Computed values

## trigonal HfTi<sub>2</sub>N<sub>3</sub> (P-3m1), +0.8% biaxial strain in the (11-20) plane
PBEsol results
volume: 10.1 Å³/atom

## cubic CaCdCo<sub>4</sub>O<sub>8</sub> (F-43m), -2% biaxial strain in the (001) plane
SevenNet-0 (machine-learned potential) results
volume: 10.9 Å³/atom

## CdI2-type PtSe<sub>2</sub>
PBE+D3(BJ) results
volume: 19.8 Å³/atom
lab value: volume = 20.18 Å³/atom (diffraction)

## orthorhombic Ca<sub>2</sub>Cr<sub>2</sub>Rh<sub>3</sub>C<sub>4</sub> (Fmmm)
PBE results
volume: 12.6 Å³/atom

## AlB5N3Sb3 (C2)
PBE+D3(BJ) results
volume: 18.3 Å³/atom

## rhombohedral ordered Sb<sub>2</sub>Se<sub>0.5</sub>Te<sub>2.5</sub> (R-3m)
rev-vdW-DF2 results
volume: 31.7 Å³/atom

## Ge2SbInTe5 (P3m1), -2.4% biaxial strain in the (0001) plane
r2SCAN+rVV10 results
volume: 29.0 Å³/atom

## Ga3V3N8 (P-6), +0.8% uniaxial strain along [11-20]
MACE-MPA-0 (machine-learned potential) results
volume: 13.4 Å³/atom

## orthorhombic CdHg<sub>3</sub>S<sub>3</sub>Se (Amm2)
PET-MAD-S 1.6 (machine-learned potential) results
volume: 26.8 Å³/atom

## orthorhombic Pb<sub>2</sub>HfTiO<sub>6</sub> (Pmm2), +1% biaxial strain in the (001) plane
PET-MAD-S 1.6 (machine-learned potential) results
volume: 13.7 Å³/atom

## hexagonal SiO<sub>2</sub> (P6<sub>2</sub>22)
MACE-MPA-0 (machine-learned potential) results
volume: 14.0 Å³/atom
lab value: volume = 13.23 Å³/atom (diffraction)

## monoclinic ordered In<sub>0.75</sub>Sc<sub>0.25</sub>N (Pm)
SevenNet-0 (machine-learned potential) results
volume: 15.7 Å³/atom

## rhombohedral Ba<sub>2</sub>Gd<sub>3</sub>Al<sub>9</sub> (R3m)
PBE+U results
volume: 23.9 Å³/atom

## ZrW2 (Fd-3m)
PW91 results
volume: 18.7 Å³/atom
lab value: volume = 18.51 Å³/atom (diffraction)

## tetragonal VMo<sub>4</sub>Si<sub>10</sub> (I4/mmm), at 7.5 GPa
PET-OMAD-S (machine-learned potential) results
volume: 12.7 Å³/atom

## tetragonal AgSn (P4/mmm)
PBEsol results
volume: 20.8 Å³/atom